r²SCAN+rVV10 predicts that monoclinic Ag2O5SbSc [C2/c, No. 15] has a volume per atom of 13 Å3/atom.
r²SCAN+rVV10 predicts that trigonal Au3P3Ru [P-31m, No. 162] has a volume per atom of 16 Å3/atom.
DFT (r2SCAN) gives hexagonal Al3O4 [P6_3/mmc, No. 194] a volume per atom of 11 Å3/atom.
r²SCAN+rVV10 predicts that monoclinic AsHfLaO6 [Pc, No. 7] has a volume per atom of 13 Å3/atom.
DFT (r2SCAN) predicts that tetragonal La4OSn2 [I4/mmm, No. 139] has a volume per atom of 30 Å3/atom.
DFT (r2SCAN) predicts that monoclinic BIn2 [C2/m, No. 12] has a volume per atom of 21 Å3/atom.
r²SCAN+U+rVV10 gives orthorhombic BiGa3O6 [Pna2_1, No. 33] (no spin) a volume per atom of 12 Å3/atom.
r²SCAN+rVV10 gives monoclinic FMg2Se4V [Pm, No. 6] a volume per atom of 19 Å3/atom.
DFT (r2SCAN) gives monoclinic AgCrIr2 [C2/m, No. 12] a volume per atom of 14 Å3/atom.
DFT (r2SCAN) predicts that MgCdSi [P2/m] has a volume per atom of 21 Å3/atom.
r²SCAN+rVV10 gives orthorhombic F2NNb [Pnma, No. 62] a volume per atom of 13 Å3/atom.
DFT (r2SCAN) gives ZnMoN2 [P-6m2] a volume per atom of 10 Å3/atom.
DFT (r2SCAN) predicts that orthorhombic MgO4Sc2 [Pnma, No. 62] has a volume per atom of 11 Å3/atom.
DFT (r2SCAN) predicts that monoclinic Ba3FeN4Ti [C2/m, No. 12] has a volume per atom of 20 Å3/atom.
DFT (r2SCAN) gives In3N [P-3m1] a volume per atom of 22 Å3/atom.
r²SCAN+rVV10 predicts that tetragonal Au2Mn2Te [P4/nmm, No. 129] has a volume per atom of 22 Å3/atom.
r²SCAN+U predicts that rhombohedral Cr2MnNiO6 [R3, No. 146] has a volume per atom of 10 Å3/atom.
DFT (r2SCAN) predicts that trigonal Bi2Li2Te2Ti3 [P-3m1, No. 164] has a volume per atom of 24 Å3/atom.
r²SCAN+rVV10 predicts that Te2Br [C2/m] has a volume per atom of 34 Å3/atom. In the lab, Te2Br (Pnma) shows a volume of 31.98 Å³/atom (diffraction).
r²SCAN+rVV10 predicts that monoclinic Be4MgSe5 [Cc, No. 9] has a volume per atom of 19 Å3/atom.
DFT (r2SCAN) predicts that monoclinic GeSe3Tl [Cc, No. 9] has a volume per atom of 30 Å3/atom.
DFT (r2SCAN) gives tetragonal C5HfMo4 [I4/m, No. 87] a volume per atom of 11 Å3/atom.
DFT (r2SCAN) gives tetragonal aluminium sulfide (Al2S3) [I-42d, No. 122] a volume per atom of 48 Å3/atom.
r²SCAN+rVV10 gives TaCN3 [P2/m] a volume per atom of 14 Å3/atom.